r²SCAN+rVV10 predicts that In32GeBi30Te (P-43m) has a shear modulus of 17 GPa and a Young's modulus of 44 GPa.

r²SCAN predicts that the (010) surface of CoB (Cmcm) has a work function of 4.73 eV.

HSE predicts that Mg5PdSn12O30 (No. 38) has a magnetic moment of 0.00 μB per atom.

r²SCAN+U predicts that La2CoHfO6 (C2/m) has a shear modulus of 61 GPa and a Young's modulus of 161 GPa.

r²SCAN+U gives CuMg4O5 (No. 58) a volume of 9.4 Å³ per atom.

r²SCAN predicts that a neutral oxygen monovacancy in KSr7Al4Nb4O24 (No. 215) has a change of the net moment by a vacancy of 0.00 μB.

r²SCAN+rVV10 predicts that 2H-LiNbS2 (P63/mmc) has a formation energy of -1.52 eV per atom.

a hybrid's calculation of manganese's light (HSE06 ΔSCF on r²SCAN+U's structure, scaled to measurement) gives MgZrCl6 (No. 163) an energy of Mn²⁺'s emission of 1.89 eV.

r²SCAN predicts that RbBa11Th4Au24Zn8 (No. 191) has a formation energy of -0.68 eV per atom.

r²SCAN gives MnNiGa2 (No. 12) a bulk modulus of 125 GPa.

optB86b-vdW gives CuAu7(SeO3)8 (No. 2) a volume of 15.6 Å³ per atom.

As measured, Ca3WO6 (P21/c) has a volume of 12.91 Å³/atom (diffraction). r²SCAN gives Ca3WO6 (No. 148) a volume of 13.8 Å³ per atom.

r²SCAN gives CaNi9Rh3Ge2As5 (No. 6) a density of 8.22 g/cm³, an energy above competing phases of 21 meV/atom, a cohesive energy of 4.56 eV/atom and a states at Fermi level of 0.57 per eV per atom.

r²SCAN+rVV10 gives CaAl2Se4 (I-4) a calculated band gap of 3.65 eV.

r²SCAN predicts that Ta3Ni11Te2 (No. 139) has a magnetic moment of 0.00 μB per atom.

r²SCAN predicts that Be9C3N2 (No. 119) has a bulk modulus of 203 GPa.